Relaxed structures from a DFT study of Li on Ti's site in BaTiO3 (P4mm)

They can include metastable forms and reference structures, such as a clean host or a free molecule. Learned potentials proposed many of the starting structures, and made any amorphous part.

A periodic cell (Ba12LiO36Ti11, charge -3), relaxed in r2SCAN with forces of up to 0.16 eV/Å left:
60
Lattice="-3.972 -7.944 -4.1134 3.972 -7.944 4.1134 -7.944 3.972 4.1134" pbc="T T T"
Ti -5.908 -5.955 -2.139
O -1.971 -11.964 -1.988
O -3.954 -9.972 -2.013
O -1.98 -8.087 -2.028
O -5.977 -7.936 -2.002
O -7.994 -5.946 -1.987
O -4.097 -5.948 -2.013
Ba -3.952 -7.927 -0.055
Ba -3.93 -3.99 -0.054
O -5.94 -9.916 0.007
Ba -11.898 -3.948 0.014
Ba -7.987 -3.941 0.011
O -2.005 -13.889 0.1
O -1.958 -9.941 0.106
O -9.937 -5.994 0.07
O -5.969 -5.932 0.104
O -5.93 -1.999 0.072
O -1.975 -1.972 0.132
O -1.993 -5.972 0.224
Ti -1.991 -9.928 1.977
Ti -5.966 -5.957 1.969
Ti -1.999 -5.967 2.022
Ti -9.956 -5.936 1.957
Li -9.937 -1.997 1.969
Ti -6.006 -1.994 1.952
O -2.01 -11.893 2.118
O 1.992 -11.775 2.1
Ti -5.968 -9.928 2.082
O -3.944 -9.916 2.051
O -0.004 -9.892 2.102
O -1.997 -7.961 2.146
O -5.94 -7.921 2.058
O 1.996 -7.894 2.132
O -7.915 -5.989 2.1
O -3.985 -5.972 2.142
O -0.002 -5.965 2.13
O -5.924 -3.98 2.102
O -1.991 -3.987 2.139
O -7.822 -1.994 2.081
O -3.935 -1.996 2.111
Ti -2.019 -1.993 2.052
O -5.936 -0.006 2.098
O -5.954 -9.928 3.939
Ba -7.981 -3.946 4.05
Ba -7.907 -7.972 4.124
Ba -4.019 -7.975 4.137
Ba 0.017 -7.952 4.106
Ba -3.972 -3.962 4.115
Ba -0.004 -3.961 4.106
Ba -7.993 -0.017 4.059
Ba -3.968 -0.008 4.102
O -1.992 -5.982 4.225
O -5.968 -5.92 4.197
O -5.969 -1.987 4.209
Ti -5.96 -5.979 6.085
Ti -1.968 -5.964 6.096
Ti -5.976 -1.982 6.08
O -3.963 -5.923 6.222
O -1.978 -3.982 6.17
O -3.975 -1.98 6.163

A periodic cell (Ba12LiO36Ti11, charge -1), relaxed in r2SCAN with forces of up to 0.18 eV/Å left:
60
Lattice="-3.972 -7.944 -4.1134 3.972 -7.944 4.1134 -7.944 3.972 4.1134" pbc="T T T"
O -3.657 -5.948 -2.363
Ti -6.079 -5.944 -2.175
O -1.969 -11.958 -2.011
O -5.896 -7.894 -2.002
O -7.904 -5.933 -2.015
O -1.902 -8.157 -1.943
O -1.91 -3.759 -1.936
Li -1.794 -5.998 -1.788
Ba -3.894 -7.913 -0.097
Ba -3.911 -4.007 -0.083
Ba -0.045 -11.864 -0.038
O -5.908 -9.913 0.042
O -9.924 -5.984 0.04
Ba -8.014 -3.937 0.046
O -2.009 -13.888 0.095
O -5.867 -5.977 0.061
O -5.916 -2.008 0.082
O -2.003 -1.944 0.111
O -2.042 -9.961 0.183
O -1.977 -5.978 0.214
Ti -5.989 -9.92 1.834
Ti -9.97 -5.955 1.921
Ti -5.948 -5.958 1.95
Ti -2.015 -1.996 1.944
O -7.901 -9.929 2.045
Ti -2.026 -9.918 2.023
O -7.864 -6.02 2.031
Ti -2.005 -5.974 2.01
Ti -5.983 -1.997 1.955
O -1.942 -11.952 2.147
O -5.931 -11.865 2.139
O -0.017 -9.891 2.092
O -5.922 -8.003 2.131
O 1.998 -7.886 2.109
O -3.963 -5.992 2.139
O 0.005 -5.962 2.116
O -5.903 -4 2.067
O -1.987 -3.958 2.116
O -7.784 -1.999 2.09
O -3.909 -1.965 2.114
O 0.01 -2.03 2.068
O -5.921 0.034 2.083
O -4.006 -9.95 2.201
O -2.008 -7.963 2.162
Ba 3.934 -7.964 4.082
Ba -0.02 -7.944 4.085
Ba -7.966 -3.977 4.063
Ba -3.997 -3.98 4.065
Ba 0.004 -3.975 4.07
Ba -7.973 -0.033 4.065
Ba -3.981 0.007 4.068
Ba -4.064 -7.993 4.164
O -5.964 -5.929 4.182
O -1.983 -5.938 4.236
O -5.945 -1.989 4.201
O -6.565 -9.911 4.746
Ti -6.016 -5.966 6.07
Ti -2.067 -5.957 6.095
Ti -5.974 -1.989 6.065
O -3.925 -5.896 6.185

A periodic cell (Ba12LiO36Ti11, charge +1), relaxed in r2SCAN with forces of up to 0.49 eV/Å left:
60
Lattice="-3.972 -7.944 -4.1134 3.972 -7.944 4.1134 -7.944 3.972 4.1134" pbc="T T T"
O -3.558 -5.947 -2.351
Ti -6.12 -5.944 -2.162
O -1.973 -11.951 -2.022
O -1.94 -8.127 -1.969
O -5.863 -7.887 -2.007
O -7.926 -5.931 -2.016
Li -1.727 -6.009 -1.709
Ba -0.071 -11.834 -0.066
Ba -3.903 -7.929 -0.055
O -5.924 -9.913 0.025
O -9.935 -5.975 0.034
Ba -3.926 -3.989 -0.045
Ba -7.989 -3.943 0.043
O -1.992 -13.886 0.118
O -5.876 -5.979 0.054
O -5.925 -2.004 0.08
O -1.989 -1.959 0.098
O -2.031 -9.951 0.183
O -1.974 -5.977 0.232
Ti -5.985 -9.928 1.806
Ti -9.971 -5.954 1.899
Ti -5.938 -5.954 1.937
Ti -5.979 -1.989 1.95
Ti -2.008 -1.997 1.94
Ti -2.021 -9.917 2.024
O -7.892 -6 2.032
Ti -1.996 -5.971 2.022
O -1.919 -11.96 2.145
O -5.947 -11.859 2.142
O 2.006 -11.739 2.139
O -7.901 -9.926 2.078
O -0.016 -9.893 2.094
O -5.933 -8.001 2.132
O 1.992 -7.894 2.098
O -3.971 -5.992 2.13
O 0.015 -5.962 2.12
O -5.904 -4.004 2.066
O -1.979 -3.956 2.112
O -7.777 -2.002 2.096
O -3.897 -1.961 2.098
O 0.021 -2.024 2.071
O -5.926 0.031 2.082
O -4.015 -9.95 2.179
O -2.004 -7.963 2.162
Ba 3.907 -7.994 4.047
Ba -0.018 -7.948 4.082
Ba -7.96 -3.978 4.069
Ba -4.001 -3.985 4.067
Ba 0.001 -3.969 4.07
Ba -7.971 -0.033 4.064
Ba -3.986 0.009 4.075
Ba -4.04 -7.978 4.152
O -5.974 -5.937 4.175
O -1.988 -5.939 4.238
O -5.932 -1.988 4.203
O -6.564 -9.904 4.842
Ti -6.024 -5.97 6.047
Ti -2.074 -5.966 6.087
Ti -5.977 -1.992 6.052
O -3.95 -5.92 6.179

A periodic cell (Ba12LiO36Ti11, atomic moments summing to 0.9 μB), relaxed in r2SCAN with forces of up to 0.19 eV/Å left:
60
Lattice="-3.972 -7.944 -4.1134 3.972 -7.944 4.1134 -7.944 3.972 4.1134" pbc="T T T"
O -2.962 -5.927 -3.03
Ti -6.098 -5.955 -2.166
O -1.959 -11.953 -2.029
O -5.889 -7.906 -2.009
O -3.874 -5.975 -2.038
O -7.927 -5.938 -2.02
Li -1.68 -6.012 -1.687
O -5.916 -9.918 0.011
Ba -3.894 -7.941 -0.033
O -9.92 -5.976 0.028
Ba -7.942 -3.97 0.025
Ba -3.915 -3.974 -0.031
O -1.959 -13.888 0.113
O -5.882 -5.979 0.066
O -5.897 -1.998 0.065
O -1.973 -1.967 0.08
O -2.016 -9.95 0.158
O -1.942 -5.975 0.217
Ti -5.975 -9.93 1.798
Ti -9.982 -5.929 1.899
Ti -5.97 -1.993 1.934
Ti -2.002 -2.007 1.93
Ti -2.01 -9.927 2.009
O -7.868 -5.997 2.035
Ti -5.949 -5.952 1.953
Ti -2.001 -5.975 2.015
O -1.936 -11.95 2.141
O -7.861 -9.924 2.104
O -0.005 -9.901 2.078
O 2.011 -7.898 2.089
O -3.943 -5.982 2.126
O 0.04 -5.962 2.122
O -9.858 -4.137 2.114
O -5.887 -4.001 2.066
O -1.968 -3.961 2.114
O -7.779 -1.996 2.056
O -3.894 -1.965 2.091
O 0.017 -2.017 2.064
O -5.909 0.028 2.073
O -5.92 -11.856 2.158
O -3.991 -9.949 2.185
O -5.904 -8.013 2.152
O -1.982 -7.964 2.157
Ba -8.019 -7.846 4.009
Ba -3.992 -7.947 4.128
Ba 0.008 -7.948 4.069
Ba -7.94 -3.985 4.077
Ba -3.996 -3.98 4.067
Ba 0.021 -3.976 4.058
Ba -7.949 -0.017 4.074
Ba -3.984 0.008 4.077
O -5.957 -5.932 4.156
O -1.97 -5.936 4.232
O -5.922 -1.985 4.188
Ti -6.018 -6 6.036
Ti -5.984 -1.992 6.047
Ti -2.048 -5.971 6.089
O -5.901 -7.792 6.217
O -3.929 -5.922 6.173
Ba -4.038 -4.032 8.127

A periodic cell (Ba12LiO36Ti11, charge -1), relaxed in r2SCAN with forces of up to 0.27 eV/Å left:
60
Lattice="-3.972 -7.944 -4.1134 3.972 -7.944 4.1134 -7.944 3.972 4.1134" pbc="T T T"
Ti -5.895 -5.967 -2.128
O -1.97 -11.952 -2.027
O -5.983 -7.941 -1.999
O -4.081 -6.002 -2.007
O -8.025 -5.948 -1.965
O -3.934 -10.007 -1.91
Ti -2.048 -10.148 -1.786
Ba -7.877 -3.911 -0.064
Ba -7.945 -7.937 -0.001
Ba -4.004 -7.926 0.001
Ba -3.923 -4.003 -0.028
Ba -0.072 -3.997 -0.033
O -2.02 -13.878 0.109
O -1.952 -9.885 0.058
O -5.986 -5.932 0.115
O -5.923 -1.96 0.053
O -1.963 -1.971 0.137
O -1.973 -6.026 0.16
O -9.892 -5.575 0.413
O -9.904 -4.429 1.425
O -3.917 -9.924 2.037
O -5.924 -7.93 2.036
Ti -6 -5.956 1.984
Ti -2.015 -5.966 1.962
Ti -6.024 -1.985 2.008
Li -9.91 -1.818 1.993
O -1.966 -11.876 2.088
O 1.999 -11.789 2.107
Ti -5.993 -9.928 2.094
Ti -1.977 -9.899 2.108
O 0.001 -9.897 2.096
O -1.971 -7.966 2.132
O 1.971 -7.895 2.097
O -3.956 -5.985 2.117
O 0.019 -5.956 2.109
O -5.924 -3.97 2.094
O -1.986 -4.006 2.11
O -7.833 -2.026 2.07
O -3.947 -1.991 2.099
Ti -2.039 -1.986 2.072
O -7.887 -6.025 2.212
O -5.966 0.034 2.187
O -5.945 -9.917 3.92
Ba -4.03 -7.974 4.121
Ba 0.029 -7.958 4.125
Ba 3.898 -7.896 4.079
Ba -7.944 -3.961 4.08
Ba -3.982 -3.961 4.074
O -2.002 -1.971 4.105
Ba -7.869 -8.02 4.185
O -1.993 -6.003 4.193
O -5.93 -5.932 4.234
Ba -0.041 -4 4.16
O -5.971 -1.995 4.196
Ti -1.987 -5.94 5.995
Ti -5.946 -6.004 6.111
O -1.991 -3.987 6.136
Ti -5.99 -2.053 6.07
O -3.994 -1.976 6.167
O -3.937 -5.922 6.267

A periodic cell (Ba12LiO36Ti11, charge -1), relaxed in r2SCAN with forces of up to 0.23 eV/Å left:
60
Lattice="-3.972 -7.944 -4.1134 3.972 -7.944 4.1134 -7.944 3.972 4.1134" pbc="T T T"
Ti -5.915 -5.974 -2.161
O -7.976 -5.954 -1.965
O -4.094 -5.97 -2.03
Li -1.989 -5.911 -1.824
Ba -3.924 -7.917 -0.078
Ba -3.949 -4.003 -0.07
O -5.926 -9.917 0.005
Ba -0.066 -7.915 -0.039
Ba -7.962 -3.953 0.009
O -2.004 -13.912 0.094
Ba -0.108 -11.882 0.054
O -1.993 -9.923 0.111
O -9.924 -6.009 0.066
O -5.935 -1.997 0.084
O -1.972 -1.957 0.091
O -5.961 -6.077 0.226
O -2.01 -5.968 0.191
Ti -5.961 -10.12 1.818
Ti -9.958 -5.922 1.942
O -3.961 -9.99 2.016
Ti -2.032 -9.916 1.981
Ti -1.993 -5.957 1.989
O -9.917 -4.096 2.03
Ti -2.029 -1.987 1.956
Ti -6.011 -1.945 1.964
O -2.011 -11.92 2.148
O 1.992 -11.771 2.113
O -0.014 -9.908 2.084
O -2.007 -7.956 2.14
O 1.982 -7.901 2.106
O -7.899 -6.027 2.125
O -0.014 -5.974 2.089
Ti -5.968 -5.824 2.077
O -5.938 -3.997 2.077
O -1.997 -3.986 2.114
O 2.001 -4.038 2.093
O -7.82 -1.999 2.052
O -3.931 -2.016 2.095
O 0.013 -2.028 2.069
O -5.916 -0.004 2.1
O -2.006 -0.02 2.095
O -5.935 -11.927 2.169
O -4.001 -6.02 2.162
O -5.955 -8.241 2.5
O -5.964 -9.285 3.621
Ba 0.046 -4.006 4.04
Ba -7.943 -11.89 4.106
Ba 0.018 -7.954 4.065
Ba -3.991 -4.007 4.076
Ba -7.987 -0.023 4.059
Ba -3.981 -0.006 4.1
Ba -3.901 -7.896 4.182
O -5.969 -5.915 4.177
O -5.968 -2.006 4.166
O -1.949 -5.934 4.259
Ti -5.95 -2.007 6.034
Ti -5.976 -5.995 6.089
Ti -1.949 -5.994 6.125
O -3.956 -2.068 6.084
O -3.939 -5.92 6.214

A periodic cell (Ba12LiO36Ti11, charge +1), relaxed in r2SCAN with forces of up to 0.11 eV/Å left:
60
Lattice="-3.972 -7.944 -4.1134 3.972 -7.944 4.1134 -7.944 3.972 4.1134" pbc="T T T"
O -3.44 -6.128 -2.433
Ti -6.127 -5.953 -2.161
O -1.966 -11.974 -1.984
O -5.887 -7.887 -1.978
O -7.934 -5.939 -2.006
O -3.954 -10.004 -1.92
O -1.928 -3.763 -1.926
Ti -2.06 -10.16 -1.814
Li -1.746 -5.67 -1.8
Ba -3.935 -3.983 -0.05
O -1.996 -9.865 0.029
Ba -7.949 -7.913 0.011
Ba -3.986 -7.895 -0.013
Ba -0.036 -3.953 0.001
Ba -7.859 -3.911 -0.032
O -5.922 -1.956 0.043
O -2.026 -13.895 0.112
Ba 0.024 -11.955 0.062
O -5.96 -9.913 0.075
O -5.908 -5.954 0.087
O -1.999 -1.94 0.137
O -1.976 -5.994 0.189
O -9.904 -5.88 0.196
O -9.941 -4.693 1.104
Ti -6.034 -9.926 1.867
Ti -5.997 -5.945 1.992
Ti -2.039 -5.929 1.99
Ti -5.994 -1.973 2.027
Ti -2.029 -1.969 1.97
O -1.906 -11.955 2.099
O -5.931 -11.889 2.13
O -7.93 -9.931 2.064
O -3.96 -9.943 2.135
Ti -2.004 -9.865 2.142
O -0.027 -9.889 2.078
O -5.927 -7.997 2.129
O -1.994 -7.976 2.127
O 1.942 -7.887 2.063
O -3.957 -5.992 2.127
O 0.013 -5.942 2.111
O -5.9 -3.965 2.081
O -2 -3.968 2.115
O -7.785 -2.006 2.109
O -3.914 -1.938 2.116
O -7.882 -5.993 2.15
O -5.943 0.077 2.174
Ba 3.843 -7.929 4.016
Ba -0.029 -7.939 4.101
Ba -7.945 -3.951 4.091
Ba -4.007 -3.97 4.057
Ba -0.057 -3.997 4.145
Ba -4.075 -7.983 4.159
O -2.001 -5.962 4.218
O -5.96 -5.931 4.181
O -5.95 -1.969 4.185
O -6.356 -9.986 4.672
Ti -2.093 -5.925 6.032
Ti -6.016 -5.972 6.052
Ti -6.023 -2.046 6.056
O -3.949 -5.889 6.186

A periodic cell (Ba12LiO36Ti11, charge +1), relaxed in r2SCAN with forces of up to 0.26 eV/Å left:
60
Lattice="-3.972 -7.944 -4.1134 3.972 -7.944 4.1134 -7.944 3.972 4.1134" pbc="T T T"
Ti -5.879 -5.983 -2.155
O -7.996 -5.965 -1.955
O -4.051 -6.049 -2.031
O -3.944 -10.005 -1.942
Ti -2.062 -10.145 -1.817
Li -1.994 -5.724 -1.817
Ba -7.815 -3.941 -0.067
O -5.96 -9.914 0.005
O -1.968 -9.875 0.026
Ba -7.966 -7.918 0
Ba -3.986 -7.923 0.002
Ba -0.037 -7.92 -0.009
Ba -3.957 -4 -0.041
Ba -0.063 -3.979 -0.02
O -2.008 -13.91 0.096
Ba -0.056 -11.925 0.121
O -5.924 -1.961 0.052
O -1.971 -1.966 0.109
O -5.962 -6.079 0.242
O -1.994 -6.007 0.158
O -9.884 -5.643 0.345
O -9.899 -4.463 1.302
Ti -6.052 -10.123 1.816
O -3.893 -9.992 1.992
Ti -2.031 -5.941 1.961
O -7.845 -2.035 2.04
Ti -2.056 -1.973 1.98
Ti -6.039 -1.932 2.026
O -5.925 -11.93 2.14
O -1.953 -11.937 2.118
O 2.006 -11.777 2.121
Ti -2.032 -9.88 2.115
O 0.012 -9.904 2.076
O -9.903 -7.992 2.083
O -1.977 -7.971 2.127
O 1.959 -7.9 2.073
O -3.965 -6.025 2.149
O 0.021 -5.962 2.087
Ti -6.006 -5.823 2.095
O -5.939 -3.989 2.088
O -1.995 -4.009 2.11
O -3.947 -2.013 2.095
O -2.011 -0.032 2.11
O -7.877 -6.047 2.213
O -5.95 0.025 2.189
O -5.916 -8.226 2.446
O -5.92 -9.268 3.574
Ba -4.018 -4 4.048
Ba 0.018 -7.959 4.098
Ba 3.856 -7.922 4.055
Ba 0.013 -4.044 4.117
Ba -3.898 -7.886 4.201
O -1.949 -5.95 4.227
O -5.935 -5.932 4.197
O -5.98 -1.997 4.157
Ti -1.965 -5.96 6.033
Ti -6.013 -2.071 6.034
Ti -5.989 -6.009 6.091
O -3.967 -2.063 6.093
O -3.908 -5.914 6.248

A periodic cell (Ba26LiO78Ti25, charge -3), relaxed in r2SCAN:
130
Lattice="11.9159 3.972 0 0 11.9159 -4.1134 3.972 0 12.3402" pbc="T T T"
O 5.982 13.898 -4.026
Ti 5.938 9.942 -2.152
Ti 1.966 9.987 -2.163
Ti 9.903 13.912 -2.156
Ti 9.926 9.937 -2.144
O 1.99 7.886 -2.01
O 5.959 7.926 -2.001
O 3.998 9.898 -2.012
O 7.952 9.91 -2
O 11.911 9.904 -2.004
O 1.991 11.786 -2.032
O 5.985 11.89 -2.011
O 9.937 11.895 -2
O 8.005 13.887 -1.998
O 11.921 13.872 -2.011
O 1.987 1.978 -0.203
Ba 3.943 11.961 -0.053
Ba 0.04 0.041 0.002
Ba 3.93 3.933 0.007
Ba 7.937 3.97 -0.022
Ba 3.961 7.937 -0.028
Ba 7.941 7.944 -0.024
Ba 11.96 7.911 0.007
Ba 7.928 11.93 -0.018
Ba 11.925 11.911 -0.028
O 1.981 5.972 0.085
O 5.939 5.954 0.102
O 9.901 5.962 0.082
O 1.988 9.932 0.103
O 5.949 9.933 0.098
O 9.931 9.932 0.109
O 9.954 13.915 0.104
Li 1.985 1.985 2.008
Ti 5.903 1.988 1.971
Ti 2.004 5.903 1.956
Ti 5.978 5.95 1.958
Ti 9.974 5.953 1.954
Ti 1.984 9.91 1.954
Ti 5.948 9.933 1.952
Ti 9.937 9.923 1.954
Ti 9.932 13.903 1.953
O 4.105 1.979 2.089
O 5.971 3.984 2.099
O 9.91 3.966 2.1
O 1.978 4.105 2.094
O 3.963 5.994 2.108
O 7.88 5.977 2.114
O 11.772 5.97 2.087
O 1.979 8.019 2.121
O 5.947 7.969 2.095
O 9.896 7.974 2.103
O 3.973 9.96 2.101
O 7.935 9.954 2.103
O 11.886 9.966 2.107
O 5.955 11.914 2.092
O 9.927 11.94 2.103
O 11.915 13.932 2.103
Ba 11.951 4.008 4.048
Ba 3.946 3.927 4.062
Ba 7.926 3.962 4.093
Ba 3.966 7.948 4.085
Ba 7.935 7.948 4.082
Ba 11.946 7.913 4.053
Ba 3.982 11.932 4.098
Ba 7.928 11.937 4.086
Ba 11.919 11.922 4.086
O 5.971 1.989 4.241
O 5.937 5.96 4.214
O 9.909 5.963 4.221
O 5.955 9.915 4.214
O 9.932 9.932 4.224
O 13.894 9.946 4.23
O 9.956 13.906 4.224
O 13.906 13.914 4.239
O 1.97 1.996 4.323
Ti 13.897 5.942 6.113
Ti 5.948 5.96 6.067
Ti 9.929 5.954 6.068
Ti 5.948 9.949 6.078
Ti 9.923 9.933 6.069
Ti 13.899 9.919 6.075
Ti 9.913 13.908 6.082
Ti 13.895 13.911 6.085
O 3.964 2 6.23
Ti 5.944 1.986 6.161
O 7.971 2.002 6.206
O 5.953 3.995 6.205
O 9.928 3.989 6.219
O 3.963 5.962 6.221
O 7.936 5.964 6.216
O 11.883 5.973 6.24
O 5.955 7.932 6.206
O 9.923 7.951 6.221
O 13.892 7.975 6.249
O 3.979 9.933 6.223
O 7.951 9.932 6.216
O 11.912 9.937 6.223
O 5.961 11.883 6.156
O 9.932 11.913 6.224
O 13.904 11.922 6.234
O 11.936 13.903 6.223
O 13.893 3.993 6.25
O 5.965 1.984 8.202
Ba 3.983 3.965 8.211
Ba 7.926 3.962 8.202
Ba 11.91 3.974 8.207
Ba 11.906 7.947 8.209
Ba 3.975 7.955 8.2
Ba 7.93 7.953 8.196
Ba 11.907 11.921 8.205
Ba 7.899 11.956 8.23
O 5.952 5.965 8.323
O 9.913 5.957 8.342
O 5.961 9.91 8.297
O 9.928 9.93 8.337
O 13.898 9.932 8.347
O 13.914 13.906 8.332
O 13.873 5.966 8.354
Ti 5.953 5.99 10.189
Ti 9.918 5.96 10.194
Ti 13.901 5.968 10.208
O 3.946 1.982 10.278
Ti 5.949 2.017 10.305
O 7.977 1.979 10.277
O 5.96 3.966 10.272
O 9.93 3.962 10.344
O 7.946 5.932 10.335
O 11.897 5.947 10.336
O 13.904 3.973 10.352
O 13.899 7.934 10.351

A periodic cell (Ba26LiO78Ti25, charge -1), relaxed in r2SCAN:
130
Lattice="11.9159 3.972 0 0 11.9159 -4.1134 3.972 0 12.3402" pbc="T T T"
O 5.999 13.899 -3.988
O 2.01 11.419 -2.722
Ti 5.898 9.938 -2.103
Ti 9.889 9.94 -2.129
Ti 9.882 13.9 -2.111
O 1.997 7.901 -1.995
O 5.968 7.901 -1.97
O 7.976 9.896 -1.979
O 11.933 9.907 -1.976
O 5.993 11.874 -1.977
O 9.944 11.879 -1.974
O 8.016 13.872 -1.978
O 4.015 9.86 -1.886
O 11.932 13.828 -1.878
Ti 1.91 9.709 -1.764
O 1.986 1.994 -0.188
Ba 3.944 3.922 0.019
Ba 7.927 3.957 -0.006
Ba 7.94 7.923 -0.003
Ba 11.935 7.896 0.021
Ba 7.93 11.92 0.005
Ba 3.99 11.952 0.019
O 5.94 5.931 0.133
O 1.975 5.97 0.102
O 9.889 5.95 0.115
Ba 4.003 7.886 0.061
O 5.971 9.917 0.122
O 9.922 9.908 0.145
O 1.989 9.995 0.082
Ba 11.856 11.845 0.074
O 9.939 13.903 0.142
Ti 5.882 1.977 2.022
Li 1.979 2.159 1.978
Ti 2.002 5.888 1.974
Ti 5.986 5.932 1.985
Ti 9.987 5.932 1.984
Ti 5.96 9.91 1.964
Ti 9.927 9.893 1.992
Ti 9.907 13.891 1.987
O 4.073 1.919 2.102
O 9.911 3.939 2.132
O 5.946 3.97 2.136
O 1.97 4.095 2.111
O 7.871 5.948 2.144
O 11.797 5.905 2.107
O 3.947 5.986 2.14
O 9.902 7.946 2.134
O 1.973 8.031 2.113
O 5.939 7.954 2.119
Ti 1.974 9.907 2.14
O 7.929 9.934 2.133
O 3.96 9.953 2.113
O 11.878 9.953 2.14
O 5.948 11.909 2.094
O 9.922 11.932 2.131
O 11.931 13.929 2.117
Ba 3.94 3.921 4.085
Ba 7.912 3.952 4.116
Ba 11.88 3.997 4.136
Ba 3.964 7.917 4.116
Ba 7.941 7.918 4.104
Ba 11.946 7.901 4.075
Ba 3.966 11.949 4.109
Ba 7.947 11.937 4.088
Ba 11.899 11.901 4.117
O 5.966 1.986 4.24
O 9.902 5.958 4.247
O 5.948 9.909 4.176
O 9.918 9.911 4.239
O 9.962 13.909 4.226
O 13.91 13.901 4.195
O 1.962 1.927 4.306
O 5.933 5.99 4.274
O 13.89 9.951 4.252
Ti 5.952 9.938 5.976
Ti 5.947 5.927 6.12
Ti 13.883 5.931 6.104
Ti 9.914 5.959 6.099
Ti 9.934 9.921 6.078
Ti 13.904 9.91 6.095
O 5.961 11.903 6.146
Ti 9.91 13.922 6.079
Ti 13.878 13.901 6.112
O 3.959 1.998 6.23
Ti 5.934 1.965 6.199
O 7.968 2.002 6.224
O 5.945 4.016 6.219
O 9.925 3.991 6.23
O 11.877 5.974 6.248
O 9.904 7.954 6.245
O 13.891 7.964 6.237
O 3.996 9.95 6.24
O 7.918 9.949 6.24
O 11.899 9.928 6.238
O 9.954 11.909 6.213
O 13.909 11.932 6.24
O 11.959 13.895 6.22
O 13.89 3.989 6.273
O 3.955 5.98 6.252
O 7.922 5.982 6.25
O 5.948 8.027 6.319
O 5.96 1.99 8.181
Ba 3.958 3.954 8.224
Ba 7.927 3.959 8.217
Ba 11.892 3.988 8.229
Ba 3.949 7.942 8.237
Ba 7.933 7.958 8.239
Ba 11.894 7.956 8.22
Ba 11.904 11.911 8.223
Ba 8.03 11.975 8.166
O 5.946 5.969 8.348
O 9.901 5.966 8.359
O 13.865 5.966 8.354
O 9.911 9.915 8.379
O 13.905 9.934 8.358
O 13.928 13.889 8.357
O 5.98 10.271 8.631
Ti 5.927 5.861 10.21
Ti 9.901 5.975 10.213
Ti 13.866 5.981 10.197
Ti 5.928 1.941 10.345
O 3.95 1.976 10.283
O 7.983 1.98 10.275
O 5.961 3.976 10.277
O 13.89 3.951 10.329
O 11.903 5.939 10.345
O 9.935 3.948 10.35
O 7.941 5.936 10.361
O 13.905 7.919 10.36
Ba 15.812 4.018 12.296

A periodic cell (Ba26LiO78Ti25, charge +1), relaxed in r2SCAN with forces of up to 0.12 eV/Å left:
130
Lattice="11.9159 3.972 0 0 11.9159 -4.1134 3.972 0 12.3402" pbc="T T T"
O 1.978 11.216 -2.98
Ti 9.877 9.921 -2.159
Ti 5.897 9.938 -2.134
Ti 9.888 13.871 -2.148
O 2.002 7.861 -1.982
O 5.96 7.909 -1.986
O 7.97 9.902 -2.003
O 11.93 9.909 -2.001
O 6.003 11.886 -1.994
O 9.931 11.901 -1.997
O 8.017 13.915 -1.982
O 4.007 9.879 -1.92
O 11.927 13.816 -1.913
Ti 1.916 9.681 -1.817
Ba 7.903 3.949 -0.039
Ba 3.99 7.893 0.034
Ba 7.918 7.94 -0.04
Ba 11.878 7.926 0.005
O 1.991 9.997 0.03
Ba 3.994 11.93 0.005
Ba 7.942 11.905 -0.022
Ba 11.852 11.851 0.043
O 5.987 1.987 0.105
Ba 3.888 3.911 0.051
O 5.942 5.934 0.13
O 1.983 5.962 0.11
O 9.884 5.957 0.084
O 5.974 9.928 0.121
O 9.909 9.921 0.139
O 9.933 13.907 0.118
O 1.44 1.938 0.649
O 12.304 5.834 1.765
Ti 9.786 5.939 1.929
Ti 9.907 13.913 1.949
Ti 5.906 1.974 1.98
Ti 1.921 5.928 1.982
Ti 5.871 5.922 1.974
Ti 5.941 9.892 1.956
Ti 9.892 9.915 1.98
O 4.107 1.943 2.13
O 5.978 3.997 2.129
O 9.985 4.006 2.111
O 4.019 6.02 2.127
O 7.972 5.96 2.1
O 9.982 7.909 2.112
O 1.993 8.042 2.091
O 5.984 7.969 2.113
Ti 1.959 9.906 2.114
O 7.96 9.925 2.127
O 3.979 9.955 2.094
O 11.907 9.968 2.127
O 5.967 11.938 2.091
O 9.927 11.922 2.115
O 11.928 13.931 2.092
O 2.056 4.171 2.208
Li 2.181 2.256 2.327
Ba 3.961 3.972 4.117
Ba 7.941 3.969 4.098
Ba 11.91 3.996 4.087
Ba 3.968 7.935 4.119
Ba 7.943 7.935 4.099
Ba 11.959 7.927 4.056
Ba 3.939 11.915 4.076
Ba 7.964 11.918 4.072
Ba 11.879 11.919 4.113
O 5.986 1.993 4.22
O 5.966 5.985 4.243
O 9.994 5.964 4.172
O 5.958 9.947 4.2
O 9.929 9.912 4.22
O 13.898 10 4.243
O 9.906 13.916 4.243
O 13.889 13.899 4.152
O 1.995 1.948 4.302
Ti 9.939 5.974 6.049
Ti 5.948 9.935 6.011
Ti 5.953 1.955 6.059
Ti 5.945 5.92 6.09
Ti 13.895 5.933 6.102
Ti 9.91 9.933 6.061
Ti 13.869 9.925 6.077
Ti 9.902 13.938 6.088
Ti 13.872 13.894 6.076
O 3.996 2.003 6.227
O 7.955 2.004 6.221
O 5.968 4.003 6.215
O 9.934 3.984 6.196
O 13.901 3.997 6.244
O 3.998 5.986 6.227
O 7.96 5.979 6.203
O 11.893 5.974 6.227
O 9.923 7.947 6.212
O 13.904 7.98 6.219
O 3.966 9.938 6.177
O 11.918 9.933 6.217
O 7.937 9.952 6.206
O 5.954 11.947 6.237
O 9.935 11.904 6.202
O 13.9 11.943 6.228
O 11.921 13.894 6.198
O 5.961 8.026 6.294
Ba 3.933 3.98 8.186
Ba 7.952 3.987 8.193
Ba 11.88 3.991 8.212
Ba 3.951 7.934 8.211
Ba 7.94 7.939 8.215
Ba 11.882 7.952 8.198
Ba 11.895 11.91 8.203
Ba 8.024 11.961 8.165
O 5.965 1.984 8.274
O 13.88 5.97 8.332
O 13.9 9.942 8.338
O 13.895 13.879 8.331
O 5.962 5.923 8.366
O 9.907 5.957 8.353
O 9.903 9.921 8.357
O 5.977 10.028 8.455
Ti 5.899 1.945 10.065
Ti 5.906 5.85 10.219
Ti 9.867 5.974 10.201
Ti 13.837 5.975 10.176
O 3.983 1.978 10.28
O 13.863 3.951 10.283
O 11.918 5.945 10.331
O 13.901 7.934 10.326
O 7.892 1.988 10.388
O 5.947 3.919 10.382
O 9.918 3.943 10.353
O 7.95 5.915 10.361
Ba 15.755 3.967 12.24
